How well do first-principles methods describe Sr2TaN3 (C2/c)?

Volume: calculated: r2SCAN+rVV10 17.53 Å³/atom; DFT (r2SCAN) 17.78 Å³/atom; DFT (PBEsol) 17.37 Å³/atom; r2SCANh 17.72 Å³/atom; hybrid DFT (HSE06) 17.78 Å³/atom; SevenNet-l3i5 (machine-learned potential) 18.18 Å³/atom | lab: 17.68 Å³/atom (diffraction)